First-principles data

LDA gives HfSSe in P63mc (remark: doubtful) a density of states N(E) averaged over approximately E_F ± 0.2 eV of 0.150 states/eV per atom.

WC predicts that tetragonal Na3In in I4/mmm, No. 139 (at 2 GPa) has a density of states N(E) averaged over approximately E_F ± 0.2 eV of 0.509 states/eV per atom and a mean carrier speed at the Fermi energy of 6.012 10⁵ m/s.

r²SCAN predicts that rhombohedral ZrWTi2C4 in R-3m, No. 166 ((0001) in-plane biaxial strain of -3%) has a density of states N(E) averaged over approximately E_F ± 0.2 eV of 0.221 states/eV per atom, an elastic strain energy of 37.78 meV/atom and an average in-plane normal stress (+ tensile, − compressive) of -19.02 GPa.

revPBE predicts that tetragonal CaMnSi in P4/nmm, No. 129 (+1.5% [001] uniaxial strain) has a density of states N(E) averaged over approximately E_F ± 0.2 eV of 0.656 states/eV per atom, a spin polarization near the Fermi level of -32.15 % and a largest atomic spin magnetic moment of 2.484 Bohr magnetons. In experiments on unstrained CaMnSi (P4/nmm), the ordered moment is 3.27 μB (powder, for Mn, neutron diffraction).